Calculated properties

| Compound | Space group | Case | Theory | Remark | Result | experiment |
|---|---|---|---|---|---|---|
| SrNaAs | F-43m, No. 216 | - | PBEsol+D3(BJ) | - | mean electronic relative permittivity 6.489; long-wavelength refractive index (mean over directions) 2.547; birefringence (extraordinary less ordinary index) 0.000 | - |
| V4WSc | F-43m, No. 216 | - | DFT-PBEsol | - | energy of formation 0.1 eV per atom | - |
| Rb4HClBr2 | P2/m, No. 10 | - | SCAN+rVV10 | doubtful | hole mass (harmonic mean over directions) 4.646 m_e | - |
| MoW2C2Si | Cm, No. 8 | - | r²SCAN+D3(BJ) | - | volume 12 Å³ per atom | - |
| Ga3NP2 | P6_3mc, No. 186 | with the lattice vectors of Al3NP2 | DFT-HSE06 | - | computed band gap 0.0 eV | - |
| CaCsBN2 | I-4m2, No. 119 | - | sX-LDA | - | computed smallest direct gap 0.903 eV | - |
| EuGe2-type barium disilicide | - | - | DFT (LDA) | - | volume 24 Å³ per atom | volume = 25.20 Å³/atom (diffraction) |
| CuYOTe | P4/nmm, No. 129 | - | DFT-r2SCAN | - | energy of formation -2.1 eV per atom | - |
| HfSi (hafnium monosilicide) | Cmcm, No. 63 | - | DFT-HSE06 | doubtful | mean Fermi velocity 6.338 10⁵ m/s | - |
| MoPdSe4 | P21/c | - | DFT-PBEsol | - | volume 19 Å³ per atom | - |
| TiRh7 | Fm-3m | - | vdW-DF3-opt1 | - | energy of formation -0.3 eV per atom | - |
| LiGaO2 (lithium gallate) | I-42d, No. 122 | - | DFT-HSE06 | - | computed band gap 5.0 eV | LiGaO2 (Pna21): band gap = 5.6 eV (powder, optical band gap) |
| LiCsSe | P-6m2, No. 187 | - | PET-OMAD-S (machine-learned potential) | - | volume 30 Å³ per atom | - |
| C3Si2 | Imm2, No. 44 | - | DFT-r2SCAN | - | computed band gap 0.0 eV | - |
| PdHfSrAs2 | I-4m2, No. 119 | with the lattice vectors of SrHfNiAs2 | DFT-HSE06 | - | computed smallest direct gap 0.295 eV | - |
| orthorhombic bismuth sulfide | - | uniaxially strained by -2.4% along [001] | HSE06+D3(BJ) | - | computed band gap 1.8 eV | unstrained Bi2S3 (Pnma): band gap = 1.3 eV (direct) |
| Ba6ZrSe2S6 | Fm-3m | - | DFT-PBEsol | - | bulk modulus 43 GPa | - |
| Cu2NiSc3 | Cmmm, No. 65 | at 4 GPa | CHGNet 0.3.0 (machine-learned potential) | - | volume 16 Å³ per atom | - |
| MgZnO2 | Pmn21 | - | HSE06+BSE | - | refractive index at 589 nm with excitons 1.919 | - |
| PdPt3Zn4 | P4/mmm | - | HISS | - | computed band gap 0.0 eV | - |
| Ta2GaAlO8 | Cm, No. 8 | - | EV93 | - | mean electronic relative permittivity 3.896; long-wavelength refractive index (mean over directions) 1.974 | - |
| HfP2 (hafnium diphosphide) | P6/mmm, No. 191 | - | rev-vdW-DF2 | without LO-TO splitting | top optical phonon 254 cm⁻¹ | - |
| In3AuCo | P3m1, No. 156 | - | DFT-PBEsol | - | resistivity at 300 K 12 μΩ cm | - |
| PdSe2 (palladium diselenide) | Pnnm, No. 58 | - | MS0 | - | volume 20 Å³ per atom | PdSe2 (Pbca): volume = 21.20 Å³/atom (diffraction) |
| fluorite-type In2Au | - | +1.5% strain along the [110] axis, no transverse cell relaxation | DFT-HSE06 | - | lowest optical phonon at the zone centre (negative if imaginary) 107.8 cm⁻¹ | - |
| BiCaAsO6 | P312, No. 149 | under biaxial strain of +1% in the (11-20) plane, other dimensions fixed | MACE-MPA-0+D3(BJ) (machine-learned potential) | - | energy relative to the unstrained cell 1.960 meV/atom; mean in-plane stress, positive in tension 2.293 GPa | - |
| WReS3Te | P3m1 | +2.25% shear strain between [0001] and [1-100] | r²SCAN+D3(BJ) | without LO-TO splitting | top optical phonon 433 cm⁻¹ | - |
| WTiS2Te2 | P-6m2, No. 187 | +2% strain along the [11-20] axis, no transverse cell relaxation | DFT (LDA) | - | largest spin moment on one atom 0.178 μB | - |
| SnNbTi2 | P4/mmm, No. 123 | - | SOGGA11 | without LO-TO splitting | top optical phonon 242 cm⁻¹ | - |
| MoLa3O6 | R-3, No. 148 | - | HISS | not the ground state | net moment 0.3 μB per atom | - |
| ZnNiY2Si2 | Pmm2, No. 25 | - | DFT-HSE06 | doubtful: it includes the strain energy of another functional's geometry | energy of formation -0.8 eV per atom | - |
| V2HfB6 | P6/mmm, No. 191 | - | OFR2 | - | volume 9 Å³ per atom | - |